Computed values

With TASK, we obtain for BeCdHgS3 (Cm, no. 8) a calculated bandgap energy of 2.30 eV.
With LDA, we obtain for Hf5Mn4Co (P4/mmm, no. 123) a calculated bandgap energy of 0.00 eV.
Calculations on LaCu2BiO2Te2 (Cmm2) (P4mm order) with HSE06 yield a calculated bandgap energy of 0.67 eV.
With HSE06, we obtain for Ca2YSe3 (P-3m1) a calculated bandgap energy of 0.00 eV.
With PBEsol, we obtain for Sc3HfN4 (Cmmm, no. 65) a calculated bandgap energy of 0.00 eV.
With HSE06, we obtain for Y4GaAlN6 (C2/m) (on the lattice of Y4GaScN6) a calculated bandgap energy of 1.93 eV.
With HSE06+D3(BJ), we obtain for C10H24P2O4 (C2/m, no. 12) (-1% uniaxial strain along [001]) a calculated bandgap energy of 4.88 eV.
With r2SCAN, we obtain for MoRh (P4/mmm, no. 123) (-2.4% biaxial strain in the (001) plane) a calculated bandgap energy of 0.00 eV. Experimentally, unstrained MoRh (phase not stated) has a band gap of 0 eV (a metal, no gap).
Calculations on Sn2PbBi2 (I4/mmm, no. 139) with HSE06 yield a calculated bandgap energy of 0.00 eV.
With SG4, we obtain for YLuAl2O6 (P-3m1, no. 164) a calculated bandgap energy of 3.43 eV.
Calculations on TaV2C2 (R-3m) (+1.6% biaxial strain in the (11-20) plane, other dimensions held) with PBEsol yield a calculated bandgap energy of 0.00 eV.
With r2SCAN, we obtain for L10 VRh (at 12 GPa) a calculated bandgap energy of 0.00 eV.
Calculations on SrLaAg2Si2 (Pmma, no. 51) (on the lattice of SrLaZn2Si2) with r2SCAN yield a calculated bandgap energy of 0.00 eV.
With LDA, we obtain for Fe2Pd3Ni3 (Pmmm) (-1% biaxial strain in the (001) plane) a calculated bandgap energy of 0.00 eV.
Calculations on Y3Cr5O12 (Ia-3d, no. 230) with LDA yield a calculated bandgap energy of 0.00 eV.
With HSE06+D3(BJ), we obtain for C8H9NOS (P-1, no. 2) (at 1.5 GPa) a calculated bandgap energy of 4.44 eV.
Calculations on NaAuSe (Cmme, no. 67) with HSE06 yield a calculated bandgap energy of 2.88 eV.
Calculations on GaAl3BN5 (R3m) with HSE06 yield a calculated bandgap energy of 3.77 eV.
Calculations on Rh6PdCu (C2) with HSE06 yield a calculated bandgap energy of 0.00 eV.
With r2SCAN+rVV10, we obtain for SrGa2As2 (R-3m) a calculated bandgap energy of 0.00 eV.
Calculations on wurtzite-stannite Cu2CdGeS4 with HSE06 yield a calculated bandgap energy of 1.79 eV. When it is measured, the band gap is 2.05 eV (orthorhombic).
With vdW-DF2, we obtain for Ca2NCl (R-3m, no. 166) a calculated bandgap energy of 2.51 eV.
Calculations on Ti3MoCo2Si3 (Amm2, no. 38) with r2SCAN+rVV10 yield a calculated bandgap energy of 0.00 eV.
Calculations on SmCo2P2 (I4/mmm, no. 139) (+1.6% uniaxial strain along [001], other dimensions held) with PBEsol yield a calculated bandgap energy of 0.00 eV.
Calculations on HgI (I4/mmm, no. 139) (at 0.5 GPa) with DD-RSH-CAM yield a calculated bandgap energy of 2.36 eV. In the lab, HgI (I4/mmm) shows a band gap of 2.37 eV (at 300 K, by optical absorption, on a single crystal).
Calculations on CH3Cl3Sn (Pnma) with PBEsol+D3(BJ) yield a calculated bandgap energy of 3.74 eV.
Calculations on ZnV2O4 (I41/amd) (+3% biaxial strain in the (100) plane) with BEEF-vdW yield a calculated bandgap energy of 0.00 eV.
Calculations on VGe2 (P6222, no. 180) (-1% biaxial strain in the (0001) plane) with MGGAC yield a calculated bandgap energy of 0.00 eV.
With HISS, we obtain for Co2RuAl4 (R3m, no. 160) a calculated bandgap energy of 0.00 eV.
With HSE12, we obtain for K4Sn4As2SbP (Cm) a calculated bandgap energy of 1.06 eV.
With MN15, we obtain for CaBi2O6 (P-31m, no. 162) a calculated bandgap energy of 4.42 eV.
Calculations on Al3AsSeS2 (Cm, no. 8) with rev-vdW-DF2 yield a calculated bandgap energy of 0.00 eV.